Within LDA, PbSrZr2O6 [P4mm] (remark: doubtful: it includes the strain energy of another functional's geometry) is found to have a formation energy of -3.2 eV per atom.

Co₂Ni₂SiGe₃ [Pm] was studied in r²SCAN (remark: doubtful: it includes the strain energy of another functional's geometry), where its formation energy equals -0.3 eV per atom.

W₂Ti₂Si₃Ge [Pmm2] was studied in PBEsol, where its formation energy equals -0.3 eV per atom.

Within SCAN, HfNbNO₃ [P2₁] (remark: doubtful: it includes the strain energy of another functional's geometry) is found to have a formation energy of -2.8 eV per atom.

Within SevenNet-l3i5 (machine-learned potential), YScTa₂O₈ [P2] is found to have a formation energy of -3.2 eV per atom.

MoAg [Cmmm] was studied in r²SCAN (remark: doubtful: it includes the strain energy of another functional's geometry), where its formation energy equals 0.5 eV per atom.

Within PBE, HfWTi₃C₅ [R3m] is found to have a formation energy of -0.7 eV per atom.

hafnium titanate [P2₁/m] was studied in SevenNet-l3i5 (machine-learned potential), where its formation energy equals -3.2 eV per atom. In the lab, HfTiO4 (orthorhombic alpha-PbO2 type, disordered, Pbcn) shows a formation enthalpy of -2034 kJ/mol (powder, 298 K, oxide-melt solution calorimetry with tabulated oxide enthalpies).